Computed values

## orthorhombic NaAl(CO3)(OH)2 [Imma]
r²SCAN results
formation energy: -1.97 eV/atom
experimental value: formation enthalpy = -1964 kJ/mol (dawsonite, 298.15 K)

## cubic TlNaK2F6 [Fm-3m], electrons
r2SCAN + SOC results
highest power factor over relaxation time (300 K): 3.5 ×10¹⁰ W/(m K² s)
highest power factor over relaxation time (600 K): 9.3 ×10¹⁰ W/(m K² s)
highest power factor over relaxation time (900 K): 16 ×10¹⁰ W/(m K² s)

## tetragonal Co2TeO6 [P42/mnm]
r2SCAN+U results
mean phonon frequency (Co): 346 cm-1
mean phonon frequency (Te): 261 cm-1
mean phonon frequency (O): 526 cm-1

## rhombohedral ZnLaAsO [R-3m], at 300 kelvin
r²SCAN results
cubic forces at classical thermal displacements percent of harmonic: 18
four phonon percent of heat carrying phonons scattering: 6
tunnelling percent of conductivity: 2

## triclinic AgRu2P4O14 [P-1]
r²SCAN results
vibrational free energy (50 K): 91 meV/atom
vibrational free energy (100 K): 89 meV/atom
vibrational free energy (200 K): 81 meV/atom
vibrational free energy (298 K): 66 meV/atom
vibrational free energy (600 K): -9 meV/atom
vibrational free energy (1000 K): -161 meV/atom

## monoclinic NbO2 [C2], at 300 kelvin
r²SCAN results
remark: metallic, and in good metals electrons carry most of the heat; the lattice part leaves out scattering by electrons, so may be too high
lattice thermal conductivity: 6.1 W/(m K)
isotopically pure lattice thermal conductivity: 6.1 W/(m K)
lattice thermal conductivity in 100 nm grains: 4.1 W/(m K)
lattice thermal diffusivity: 2.5 mm²/s
isochoric heat capacity: 2.47 MJ/(m³ K)
heat capacity weighted anharmonic linewidth percent of frequency: 1.9
experimental value: NbO2 (I41/a): thermal conductivity = 2.9 W/(m K) (film, 52 nm, along c, 295 K, time-domain thermoreflectance)

## Ti8ON7 [Fm-3m], at 600 K
r²SCAN results
frequency below which heat is carried (50%): 133 cm-1
frequency below which heat is carried (90%): 207 cm-1

## triclinic Ag2CaF6 [P-1]
r2SCAN+rVV10 results
isochoric specific heat at 298 K: 0.537 J/(g K)